Ta2Nb3Mo2 (space group I4/mmm); DFT (r2SCAN); ΔEf: -0.10 eV per atom
MnAl6 (space group Cmcm); DFT (LDA); ΔEf: -0.18 eV per atom [expt.: formation enthalpy = -86.65 kJ/mol]
orthorhombic MgMn2O(PO4)2 (space group Pnma, orthorhombic); r2SCAN+U; V/N: 11.4 A^3/atom
LaZn11 (space group I41/amd), temperature: 1200; PET-MAD, by classical dynamics at 300 K; linear CTE at room temperature (MD, universal potential): 21.8 ppm/K